Computed values

When zircon-type yttrium arsenate (-0.8% [100] uniaxial strain) is calculated with PBE0@PBE, the theoretical band gap is 6.4 eV. We ran DFT-PBE on CsAgO (space group I4/mmm) and found that its volume is 28 Å³ per atom. Experimentally, it has a volume of 26.96 Å³/atom (diffraction). When 2H-SiC (space group P63mc) (+1.5% biaxial strain in the (0001) plane) is calculated with PET-OMat-S (machine-learned potential), the energy relative to the unstrained cell is 8.303 meV/atom and the mean in-plane stress, positive in tension is 8.195 GPa. We ran PBE+U on Rb2CuFeF6 (space group I4/mmm, #139) and found that its largest spin moment on one atom is 4.340 μB. We ran LDA (VWN) on Zn3SiTe (space group Pmmm) and found that its density of states within about 0.2 eV of the Fermi level is 0.286 states/eV per atom. We ran DFT-PBEsol on GaAl6As5Sb2 (space group R3m, #160) ((0001) biaxial strain, ε = +0.8%) and found that its lattice constant a is 4.147 Å, its lattice constant c is 70.31 Å, its density is 4.043 g/cm³, its mean distance to the nearest neighbour is 2.490 Å, its shortest distance from Al to its first shell of neighbours is 2.462 Å and its longest distance from Al to its first shell of neighbours is 2.658 Å. When KMoAsCl2 (space group P-6m2, #187) is calculated with DFT-PBE, the energy of formation is -0.8 eV per atom. We ran rSCAN on SnGeSe2 (space group P4mm, #99) and found that its theoretical smallest direct gap is 0.521 eV. When Ag3CuAl8 (space group C222) (-0.8% biaxial strain in the (001) plane) is calculated with DFT-PBE (remark: doubtful), the density of states within about 0.4 eV of the Fermi level is 0.316 states/eV per atom and the energy relative to the unstrained cell is 0.818 meV/atom. When SrCuSb (space group F-43m, #216) is calculated with DFT-r2SCAN, the volume is 26 Å³ per atom. When SnSi5 (space group P3m1, #156) (at the lattice parameters of GeSi5) is calculated with DFT-PBE, the shear modulus (Hill average) is 44.23 GPa, the Young's modulus (Hill average) is 116.2 GPa, the elastic constant C11 is 161.4 GPa, the elastic constant C12 is 82.26 GPa, the elastic constant C13 is 61.70 GPa and the elastic constant C33 is 197.8 GPa. When La2NiO4 (space group Fmmm, #69) (+2.4% biaxial (110) strain at constant perpendicular cell length) is calculated with DFT-PBEsol, the largest spin moment on one atom is 1.185 μB, the energy relative to the unstrained cell is 15.81 meV/atom and the mean in-plane stress, positive in tension is 8.000 GPa. In experiments on unstrained La2NiO4 (phase not stated), the ordered moment is 1.68 μB (for Ni, neutron diffraction). We ran optB88-vdW on HfTa2Ge6 (space group C222) (-1% biaxial strain in the (100) plane) and found that its density of states within about 0.2 eV of the Fermi level is 0.260 states/eV per atom. When LiLaTa2O6 (space group P4/mmm, #123) is calculated with DFT-PBEsol, the volume is 13 Å³ per atom. We ran DFT-PBE on anatase iridium oxide (space group I41/amd, #141) and found that its theoretical band gap is 0.0 eV. As measured, IrO2 (rutile, P42/mnm) has a band gap of 0 eV (metallic, no gap). We ran rSCAN on SrCaNb2O6 (space group Fm-3m, #225) (at the lattice parameters of SrCaTi2O6) and found that its theoretical band gap is 0.0 eV.